First-principles data

Q: What does r2SCAN+D3(BJ)-ATM give for TiCu$_2$ intermetallic in P6/mmm, no. 191?
A: The D(E) averaged from about 0.2 eV below to about 0.2 eV above E$_F$ is 0.641 states/eV per atom and the average electron speed at the Fermi level is 4.389 10⁵ m/s.

Task: estimate the r2SCAN-L result for Cl substituting for Se (next to 1 Nb and 2 Ti) in a sheet of Nb2TiSe6 (1 in 18).
Answer: D(E) averaged from about 0.4 eV below to about 0.4 eV above E$_F$ 0.409 states/eV per atom

Task: estimate the HSE06 result for a neutral interstitial hydrogen atom in ordered Rb$_{0.8}$K$_{0.2}$I in Immm, no. 71 (simulation box of 30 atoms).
Answer: calculated largest E$_g$ near the Fermi energy 2.904 eV, calculated HOMO-LUMO energy gap ΔE$_{HL}$ 2.904 eV and net spin magnetization integrated over the cell 1 Bohr magnetons

Task: estimate the HSE06 result for LiMgN in F-43m.
Answer: calculated direct band gap 3.694 eV
Measurements on LiMgN (alloy, Fm-3m) find a band gap of 3.3 eV.

Q: What does GAM give for Ba2TiO4 in P21/c (remark: doubtful: it includes the strain energy of another functional's geometry)?
A: The enthalpy of formation is -2.7 eV/atom.
Experimentally, it has a formation enthalpy of -2243 kJ/mol, or -3.3211 eV/atom (298 K).

Task: estimate the HSE06 result for a neutral native nitrogen interstitial in hafnium zirconium titanium nitride (Hf$_4$ZrTiN$_6$) in P3, no. 143 (simulation box of 36 atoms).
Answer: D(E) averaged from about 0.4 eV below to about 0.4 eV above E$_F$ 0.199 states/eV per atom

Task: estimate the MGGAC result for Cl$_2$OSU in R3m, no. 160.
Answer: calculated energy gap 1.4 eV

Q: What does optB88-vdW give for the B19 MoRh (001) surface (9.6 Å thick)?
A: The D(E) averaged from about 0.2 eV below to about 0.2 eV above E$_F$ is 1.057 states/eV per atom.

Task: estimate the PBEsol result for the (100) surface plane of MgSn$_2$ intermetallic in C2/m, no. 12 (9.5 Å thick).
Answer: surface energy per unit area 0.6 J/m2

Task: estimate the HSE06 result for indium at the tin position (site 1 of 7) in ordered Sn$_{0.4375}$Ge$_{0.375}$Si$_{0.1875}$ in Pm, no. 6 (1 out of 14).
Answer: calculated HOMO-LUMO energy gap ΔE$_{HL}$ 0.000 eV

Q: What does PET-OMat-S (machine-learned potential) give for As$_7$In$_8$N in R3, no. 146?
A: The θ$_D$ from the mean sound velocity is 226.9 K.

Q: What does r2SCAN+D3(BJ) give for a freestanding sheet of ordered W$_{0.5}$Mo$_{0.5}$STe in Pm, no. 6 (2 layers thick)?
A: The cleavage energy is 0.6 J/m2.

Task: estimate the HSE06 result for TiCoPtAl in I-4m2.
Answer: shear modulus (VRH average) 107.1 GPa, VRH-averaged elastic modulus E 274.3 GPa, ν$_{VRH}$ 0.280, polycrystalline longitudinal elastic wave velocity v$_l$ 5.885 km/s, v$_t$ (polycrystal) 3.251 km/s and θ$_D$ from the mean sound velocity 453.3 K

Q: What does PBE0 give for magnesium lead tin telluride (MgPbSn$_2$Te$_4$) in P2/m, no. 10?
A: The calculated largest E$_g$ near the Fermi energy is 0.864 eV and the calculated HOMO-LUMO energy gap ΔE$_{HL}$ is 0.864 eV.

Task: estimate the BLYP result for InGa3AsBi3 in Pmm2.
Answer: D(E) averaged from about 0.4 eV below to about 0.4 eV above E$_F$ 0.137 states/eV per atom

Task: estimate the r2SCAN+SOC result for the (110) surface plane of MgNbPt$_2$ intermetallic in P4/mmm, no. 123 (8.1 Å thick).
Answer: D(E) averaged from about 0.2 eV below to about 0.2 eV above E$_F$ 0.702 states/eV per atom